LuScTa2O8 (lutetium scandium tantalum oxide) (No. 8); SevenNet-0 (machine-learned potential); shear sound speed (polycrystalline): 2.618 km s⁻¹; θ_D from elastic constants: 359.9 K
In6N5P (No. 156), neutral vacant N site (site 4 of 5), 36-atom supercell, referenced to the pure elements; MACE-MPA-0 (machine-learned potential); E_f: 1.16 eV
LaCuOSe (P4/nmm), neutral Cu-on-Se antisite, 32-atom cell; DFT-PBEsol; cell spin magnetic moment: 1 μ_B; highest spin moment of any atom: 0.067 μ_B
tetradymite (Bi2Te2S) (No. 166), two-dimensional (2D) nanosheet, layer number N = 1; DFT (r2SCAN); harmonic mean of the directional hole effective masses: 0.348 m_e
BaTa3O6 (Cm), neutral Ta interstitial, 30-atom cell; DFT-PBEsol; largest atomic shift in the host crystal: 1.071 angstrom
GeSi3O8 (No. 65), F at the O position (site 1 of 3), 1-in-16 replacement; DFT-PBEsol; lattice parameter along the a axis: 5.974 angstrom; unit cell dimension b: 6.187 angstrom; c-axis lattice parameter: 5.589 angstrom; mean dopant–neighbour distance over the 3 closest atoms: 2.002 angstrom; volume change per atom: 3.406 %
FeCo2Si6 (iron cobalt silicide) (No. 164), (10-10) facet, film 13.0 angstroms in thickness; DFT-PBEsol (remark: doubtful); calculated E_gap: 0.00 eV
Ru-Co compound RuCo (No. 164), (10-10) facet, film 9.2 angstroms in thickness; DFT-PBE; surface energy σ: 2.39 J/m2
Li-In-Ga compound Li3InGa (No. 160), (11-20) facet, film 4.6 angstroms in thickness; DFT-PBE; surface energy σ: 0.60 J/m2
YScInN3 (yttrium scandium indium nitride) (No. 12), (1 0 0) facet, film 9.8 angstroms in thickness; DFT (r2SCAN); valence band maximum below the vacuum level: 3.27 eV
KLaTi2O6 (potassium lanthanum titanium oxide) (No. 123), Hf at the La position, 1-in-4 replacement; WC (remark: doubtful: it includes the strain energy of another functional's geometry); ΔE_sub: 3.04 eV
3C-aluminum nitride, (1 1 0) facet, film 7.8 angstroms in thickness; HSE03; calculated E_gap: 3.23 eV [measured: bulk AlN (zincblende, F-43m): band gap = 5.34 eV]
B1 potassium fluoride; DFT-PBE; average volume per atom: 19.8 A^3/atom [measured: volume = 19.11 Å³/atom (diffraction)]
In2NP (No. 26), (1 1 0) facet, film 10.0 angstroms in thickness; DFT-PBEsol; electron affinity (EA): 4.57 eV
GeSnO4 (No. 65); rigid-ion Morse (force field); average volume per atom: 10.6 A^3/atom
MoSeTe, neutral Te-on-Se antisite defect (site 1 of 2) in a sheet, 36-atom supercell; DFT-PBEsol (remark: doubtful); electron affinity (EA): 4.81 eV
Zn2SnGeO6 (No. 146); rigid-ion Morse (force field); shear sound speed (polycrystalline): 3.294 km s⁻¹; θ_D from elastic constants: 501.8 K
NbWSSe3 (No. 156), Ta at the W position, 1-in-4 replacement; revTPSS (remark: doubtful); electronic density of states near the Fermi level (within about 0.4 eV): 0.483 states/eV per atom
Sc2AlN3 (scandium aluminum nitride) (No. 36), (1 0 0) facet, film 16.0 angstroms in thickness; DFT-PBE; valence band maximum below the vacuum level: 2.30 eV
SiGe (Ama2), (100) surface, 7.8 Å film, hydrogen-capped; PBE0@PBE; valence band maximum below the vacuum level: 5.25 eV
In3Al2As4P (Imm2); SevenNet-0 (machine-learned potential); VRH shear modulus G: 23.36 GPa; aggregate Young's modulus Y (VRH): 61.19 GPa; ω_max(Γ) of the simulation cell: 323.9 cm-1; energy of mixing ΔE_mix (reference states: In3Al2As5 and In3Al2P5, both in space group Imm2): 5.974 meV atom⁻¹; ν (Hill average): 0.310; H_V (empirical estimate): 3.527 GPa
LiFeP (lithium iron phosphide) (No. 129), Mn at the Fe position, 1-in-8 replacement; DFT-PBE (remark: doubtful); electronic density of states near the Fermi level (within about 0.4 eV): 0.501 states/eV per atom; spin polarisation near the Fermi level: -11.00 %; cell spin magnetic moment: 1.534 μ_B; highest spin moment of any atom: 1.487 μ_B
scandium aluminate (No. 161); rigid-ion Morse (force field); incompressibility: 211 GPa [measured: ScAlO3 (orthorhombic perovskite, Pnma): bulk modulus = 232 GPa (298 K)]
ScAl2GaO6 (R3); SevenNet-0 (machine-learned potential); VRH shear modulus G: 94.60 GPa; aggregate Young's modulus Y (VRH): 246.0 GPa; stiffness matrix element C11: 356.9 GPa; stiffness matrix element C12: 160.8 GPa; stiffness matrix element C13: 121.8 GPa; stiffness matrix element C33: 330.1 GPa